Calculated properties

r2SCAN+rVV10 gives the (001) surface of orthorhombic Ca2Cu3O5 (Cmmm) (remark: may be polar) a surface energy of 1.81 J/m². the study of adsorption in HSE06 (starting from r2SCAN+rVV10's structures) gives the (001) surface of orthorhombic Sn(SCN)F (Pnma) an adsorption energy of CO by HSE06 of -0.02 eV. r²SCAN predicts that tetragonal FeRh5Ga4 (P4/mmm) has an energy of formation of -0.64 eV per atom. r2SCAN+rVV10 predicts that rhombohedral MoB2 has a bulk modulus of 315 GPa. Experiment gives MoB2 (R-3m) a bulk modulus of 314 GPa (powder, synchrotron XRD in diamond anvil cell to 24.1 GPa). GGA-PBEsol gives rhombohedral Ta6W (R-3) a net moment of 0.00 μB per atom. r2SCAN+rVV10 gives the (210) surface of TaMo (Pm-3m) a surface energy of 3.60 J/m². r²SCAN predicts that the (0001) surface of rhombohedral Rh2Pd3 (R-3m) has an adsorption energy of OH by r2SCAN of 0.54 eV. HSE predicts that LiNbO3-type ZnSnO3 has a computed least direct gap of 3.19 eV and a computed band gap with spin-orbit coupling of 3.18 eV. Experiment gives ZnSnO3 (R3c) a band gap of 3.4 eV. G0W0 with spin-orbit coupling gives tetragonal InVO4 (I-4) a computed band gap of 5.71 eV. r2SCAN+rVV10 predicts that a neutral V_{Mg} center in monoclinic Mg2HgSe3 (Cc) has a change of the net moment by a vacancy of 0.00 μB. r2SCAN+rVV10 gives monoclinic MnGeI4 (C2/m) a barrier to sliding of 1.12 meV/Å². r2SCAN+U predicts that rhombohedral Ba3Mo2O9 (R-3c) has a net moment of 0.00 μB per atom.